DFT results

gamma-Si3N4 in Fd-3m, +0.5% biaxial strain in the (001) plane; PBEsol; calculated VBM–CBM gap: 3.21 eV [observed: unstrained Si3N4 (cubic spinel, Fd-3m): band gap 4.8 eV (powder, soft X-ray absorption and emission spectroscopy)]
dolomite-type SrB$_2$SnO$_6$ in R$\bar{3}$; HSE06@PBE; calculated VBM–CBM gap: 5.73 eV
B1 potassium fluoride, under uniaxial strain of +1% in the [111] direction; LDA; calculated VBM–CBM gap: 6.36 eV [observed: unstrained KF (Fm-3m): optical gap 9.8 eV (lowest absorption peak)]
Al2PSb in P-4m2; GW (G0W0 from LDA); calculated VBM–CBM gap: 1.05 eV
ZnHgBr4, sheet, +1.2% biaxial strain in its plane; PBEsol; calculated VBM–CBM gap: 2.11 eV
MoSSe, two-dimensional crystal; HSE06@PBE; calculated VBM–CBM gap: 2.00 eV
Mo2SbS2 in P21/m, -2% biaxial strain in the (001) plane; PBEsol; calculated VBM–CBM gap: 0.00 eV
HgPb$_2$ in I4/mcm, in the RhPb$_2$ lattice; optB86b-vdW; calculated VBM–CBM gap: 0.00 eV
ScNi$_5$ in P6/mmm, ε$_{biax}$ = +2.4% in the (10$\bar{1}$0) plane; LDA; calculated VBM–CBM gap: 0.00 eV
ZrNiSi$_2$ in Pmn2$_1$, ε$_{biax}$ = +1.6% in the (001) plane; r2SCAN; calculated VBM–CBM gap: 0.00 eV
hexagonal Gd2O3 in P-3m1; HSE06; calculated VBM–CBM gap: 5.49 eV [observed: Gd2O3 (cubic, Ia-3): band gap 5.4 eV]
GeSi$_2$O$_6$ in C222, at a pressure of 6 GPa; PBEsol; calculated VBM–CBM gap: 4.79 eV